Simulation summary

* Cu3VSe3S in No. 160: GGA-PBE density 4.846 g/cm³, mean distance to the nearest neighbour 2.300 Å, lattice constant a 7.835 Å, lattice constant c 9.874 Å, mean distance from S to its 4 nearest neighbours 2.271 Å, mean distance from Se to its 4 nearest neighbours 2.413 Å
* CdZn2S3 in No. 119, neutral vacancy on the sulfur sublattice (next to 4 Zn), 30-atom supercell, referenced to the pure elements: GGA-PBEsol formation energy 3.81 eV
* Ge3SSeTe in No. 156, (11-20) slab, 7.9 Å thick: GGA-PBEsol ionization energy 4.89 eV
* zincite (zinc oxide), neutral oxygen interstitial, Zn-rich environment, 36 atoms per supercell: GGA-PBE formation energy 4.69 eV
* TiS2 in P-3m1: LDA volume 17.3 Å³ per atom; vs experiment: volume = 18.96 Å³/atom (diffraction)
* LaLuO3 (lanthanum lutetium oxide) in No. 156, hafnium atom occupying a lutetium lattice site (site 2 of 3), 11.1% Hf doping: GGA-PBEsol lattice constant a 3.744 Å, lattice constant c 17.60 Å, mean distance from the doped site to its 4 nearest neighbours 2.176 Å, change in volume per atom -0.083 %
* ordered YCI0.5Br0.5, chlorine atom occupying a bromine lattice site in a sheet, 1 in every 4 substituted: GGA-PBE (remark: doubtful) work function 4.57 eV
* ordered Ge0.5Si0.5O2 in No. 20, (1 1 0) slab, 15.2 Å thick: HSE06@PBE electron affinity 3.64 eV
* Na2CdSnSe4 in No. 12, (0 1 0) slab, 6.0 Å thick: GGA-PBEsol electron affinity 3.83 eV
* CaCo2P2 in I4/mmm, (100) surface, 3.8 Å film: GGA-PBEsol density of states within about 0.2 eV of the Fermi level 0.907 states/eV per atom, largest spin moment on one atom 0.000 μB
* CdZrO3 (cadmium zirconate) in No. 155: WC theoretical band gap 2.28 eV
* CsKAgInCl6 in No. 216: LDA formation energy -1.62 eV per atom
* Pb5S3SeTe in R3m, (11-20) surface, 8.6 Å film: HSEsol electron affinity 3.34 eV
* GaSe (gallium selenide), lead atom occupying a gallium lattice site in a sheet, +2% in-plane biaxial strain, 1 in 18 substituted: r²SCAN (remark: doubtful) net spin moment of the cell 1 μB
* Ba2ZrSnO6 in Fm-3m, neutral O vacancy, 40-atom cell: HSE06@PBE theoretical widest gap near the Fermi level 3.621 eV, theoretical gap between filled and empty levels 3.621 eV; vs experiment: undoped BaZr0.5Sn0.5O3 (alloy, Pm-3m): band gap = 4.2 eV (UV-vis diffuse reflectance at room temperature)
* VS2 (vanadium disulfide) in No. 166, sheet, 1L nanosheet: PBE+D3(BJ) formation energy -0.87 eV per atom